Simulation summary

r²SCAN+D4 predicts that C7H5N3S2 (P1) has a mean atomic volume of 13.3 Å³ per atom. r²SCAN+rVV10 predicts that PtZrSe2S2 (R-3m) has a mean atomic volume of 23.0 Å³ per atom. As measured, YNiSn (Pnma) has a volume of 20.23 Å³/atom (diffraction). GGA-PBE gives YNiSn (Pnma) a mean atomic volume of 20.6 Å³ per atom. In experiments on Li2MnO2 (P-3m1), the volume is 9.38 Å³/atom (diffraction). GGA-PBE gives Li2MnO2 (Immm) a mean atomic volume of 10.0 Å³ per atom. r2SCAN meta-GGA predicts that AlMoF6 (R-3) has a mean atomic volume of 12.3 Å³ per atom. r2SCAN meta-GGA predicts that Nb6Co16Si7 (Fm-3m) has a mean atomic volume of 12.0 Å³ per atom. r2SCAN meta-GGA predicts that U4Se3S5 (Pm) has a mean atomic volume of 22.0 Å³ per atom. r2SCAN meta-GGA gives AgFe3Se5 (Cm) a mean atomic volume of 24.5 Å³ per atom. r2SCAN meta-GGA gives BaCo2S2 (I4/mmm) a mean atomic volume of 18.2 Å³ per atom. r2SCAN meta-GGA gives Rb2SrCr2O8 (R-3m) a mean atomic volume of 15.9 Å³ per atom. r²SCANh predicts that RbKNb2O6 (Cm) has a mean atomic volume of 13.2 Å³ per atom. Measurements on Bi (R-3m) find a volume of 34.99 Å³/atom (4 K, diffraction). r²SCAN+rVV10 gives Bi (bismuth) (C2) a mean atomic volume of 35.3 Å³ per atom. r²SCAN+U+rVV10 predicts that K2CrF5 (P4/mmm) has a mean atomic volume of 16.4 Å³ per atom. r²SCAN+rVV10 predicts that Rb2ThI6 (Fm-3m) has a mean atomic volume of 46.4 Å³ per atom. r²SCAN+D3 predicts that RbSbAsF7 (P-1) has a mean atomic volume of 17.1 Å³ per atom. r2SCAN meta-GGA predicts that Eu2BeH6 (C2) has a mean atomic volume of 12.5 Å³ per atom.